DFT results

- Ge3P4 [P-43m]: PET-OMat-S (machine-learned potential) bulk modulus 50 GPa
- NiAs-type MgSe [P63/mmc]: optB88-vdW bulk modulus 63 GPa [experimental value: MgSe (Fm-3m): bulk modulus = 62.8 GPa (powder, energy-dispersive X-ray diffraction under pressure)]
- Ag3 V1 [No. 221]: SevenNet-0 (machine-learned potential) bulk modulus 107 GPa
- Bi1 Te1 Y2 [No. 74]: SevenNet-0 (machine-learned potential) bulk modulus 56 GPa